Computed values

* tetragonal Y2Pd5Ag (space group I4/mmm, No. 139), Cu dopant on an Ag site, 1/4 substitution: DFT-HSE06 (remark: doubtful) DOS near E_F (about ±0.4 eV) 0.136 states/eV per atom
* CaBi2O6 (space group P-31m), (11-20) surface, 11.1 Å film: HISS calculated E_g (direct) 3.100 eV
* rhombohedral Ba3Y4O9 (space group R3, No. 146), La dopant on a Ba site (site 3 of 3), La doping level: 11.1%: revM06 calculated widest band gap in the vicinity of the Fermi level 4.385 eV, calculated electronic gap between occupied and empty levels 1.717 eV, total magnetic moment per cell 1 μ_B, maximum local spin moment 0.051 μ_B [observed: undoped Ba3Y4O9 (R3): band gap = 5.59 eV (powder, diffuse reflectance)]
* tetragonal LaYSbO2 (space group I4mm, No. 107), (100) facet, 3.9 Å thin film: DFT-HSE06 DOS near E_F (about ±0.2 eV) 0.352 states/eV per atom
* TaNb2VN4 (space group P-6m2), (11-20) surface, 5.8 Å film: PBEsol+DMFT largest long-lived d-shell local moment in the paramagnetic state 0.679 μ_B, maximum short-time (τ = 0) d-shell moment 1.836 μ_B, effective mass enhancement 1.307
* orthorhombic La2PtNi4Sb3 (space group C222, No. 21), Sn dopant on a Sb site (5-fold site), 1/9 substitution: DFT-r2SCAN DOS near E_F (about ±0.4 eV) 0.696 states/eV per atom
* RbScTe2 (space group R-3m): r²SCAN+D3(BJ)-ATM hole effective mass m_h* harmonically averaged over directions 0.314 mₑ
* cubic YAuCuIn (space group F-43m, No. 216), (110) facet, 4.8 Å thin film: DFT-PBEsol surface energy per unit area 1.20 J/m2
* monoclinic Sc6S5 (space group C2/m, No. 12), (110) facet, 15.5 Å thin film: DFT-PBEsol surface energy per unit area 1.28 J/m2
* monoclinic Ge4SeTe3 (space group Pm, No. 6), neutral Te vacancy defect (site 2 of 2), cell size N_atoms = 32: DFT-r2SCAN avg. 1NN radial relaxation around the defect (+ outward, − inward) -0.327 Å, maximum atomic displacement in the host lattice 0.917 Å
* hexagonal CoPt5 (space group P-62m, No. 189), (10-10) facet, 16.4 Å thin film: DFT-PBEsol surface energy per unit area 2.29 J/m2
* rhombohedral La2FeSnO6 (space group R-3, No. 148), Zr dopant on a La site, 1/6 substitution: DFT-PBEsol (remark: not the ground state; doubtful: the cell isn't fully relaxed) calculated widest band gap in the vicinity of the Fermi level 0.517 eV, calculated electronic gap between occupied and empty levels 0.000 eV
* Y3PdCu2 (space group P4/mmm), (110) surface, 4.9 Å film: PET-OMat-S (machine-learned potential) surface energy per unit area 0.83 J/m2
* rhombohedral FeCo3Si4 (space group R3, No. 146), neutral Si antisite on the Fe site, cell size N_atoms = 32: DFT-r2SCAN avg. 1NN radial relaxation around the defect (+ outward, − inward) 0.023 Å, maximum atomic displacement in the host lattice 0.172 Å
* CaMnGe2O7 (space group C2), Pb substituting for Ge, 1 in 6: DFT (LDA) total magnetic moment per cell 9 μ_B, maximum local spin moment 2.614 μ_B
* trigonal Co2AlSi2 (space group P-3m1, No. 164), Zr dopant on an Al site, 1/9 substitution: DFT-r2SCAN DOS near E_F (about ±0.4 eV) 0.306 states/eV per atom
* TaPt (space group P4/nmm), (110) surface, 9.4 Å film: DFT-PBEsol surface energy per unit area 2.26 J/m2
* monoclinic MgSn3O4 (space group C2/m, No. 12), 2D sheet, number of layers: 2: r²SCAN+D3(BJ) electron affinity (EA) 3.02 eV
* orthorhombic HfTi3Ga2 (space group Pmc21, No. 26), neutral Ti antisite on the Ga site (next to 1 Hf and 8 Ti), 24-atom cell, chemical potentials of the pure elements: r²SCAN-L (remark: doubtful: it includes the strain energy of another functional's geometry) defect formation energy 1.90 eV
* monoclinic Cu2Sn2AsP2Sb (space group C2, No. 5): PET-OMat-S (machine-learned potential) incompressibility 62 GPa
* rhombohedral Cd3Hg2SeTe4 (space group R3m, No. 160), (11-20) facet, 9.1 Å thin film: PET-OMAD-S (machine-learned potential) surface energy per unit area 0.21 J/m2
* orthorhombic Sc2InF7 (space group Cmmm, No. 65): N12 strong optical absorption onset E_onset at 10 μm⁻¹ 4.602 eV, reflectance (589 nm) 7.885 %, refractive index at 589 nm 1.781, extinction coefficient at 589 nm 0.000, refractive index at 193 nm 1.664, extinction coefficient at 193 nm 0.505
* orthorhombic CoCrP2 (space group Pmc21, No. 26), (110) facet, 8.2 Å thin film: DFT-r2SCAN net magnetic moment μ 0.58 μ_B/atom
* monoclinic LaPtSn2 (space group P21/m, No. 11), Al dopant on a Sn site (site 1 of 3), 1/16 substitution: DFT-r2SCAN substitution energy -0.27 eV